First-principles data

| formula | symmetry | system | method | result | lab value |
|---|---|---|---|---|---|
| ZnGaAsPo | No. 156 | - | r²SCAN | ΔHf -0.30 eV per atom | - |
| Li3As | No. 194 | - | SCAN | calculated density 2.51 g/cc | density 2.45 g/cm³ (Na3As type, X-ray density) |
| Sr4TaV3O12 | No. 229 | - | r²SCAN | calculated energy gap 0.24 eV | - |
| InGeSb | No. 12 | - | r2SCAN+rVV10 | volume per atom 30.3 Å^3/atom | - |
| LiMnSb | No. 129 | - | r2SCAN+rVV10 | largest site-resolved magnetic moment 4.21 Bohr magnetons; spontaneous magnetization 0.00 T; energy of the lowest non-ferromagnetic order relative to the ferromagnetic state -305.4 meV per magnetic atom | - |
| chalcopyrite CuFeS2 | - | - | HSE | calculated lowest direct bandgap 1.71 eV | CuFeS2 (I-42d): smallest direct gap 0.76 eV (film, spectroscopic ellipsometry) |
| FeRu | No. 221 | - | r²SCAN | largest site-resolved magnetic moment 3.16 Bohr magnetons; spontaneous magnetization 0.00 T; absolute spin polarisation at the Fermi level 0.00 %; energy of the lowest non-ferromagnetic order relative to the ferromagnetic state -44 meV per magnetic atom | - |
| TaFe2As3 | No. 187 | - | r2SCAN+rVV10 | magnetic moment 0.00 μB/atom | - |
| ThCr2Si2 | No. 139 | (103) surface | r²SCAN | electron work function 3.84 eV | - |
| IrO3 | No. 136 | - | r2SCAN+rVV10 | calculated density 8.75 g/cc; cohesion energy 4.66 eV per atom; DOS at EF 0.419 per eV per atom | - |
| TiNi | No. 157 | - | r²SCAN | calculated density 6.64 g/cc; ΔE vs. competing phases 28 meV/atom; cohesion energy 5.04 eV per atom; DOS at EF 0.72 per eV per atom | TiNi (β, Pm-3m): density 6.5 g/cm³ |
| AuGaSe2 | No. 5 | - | r²SCAN | shear modulus 19 GPa; Young's modulus E 48 GPa | - |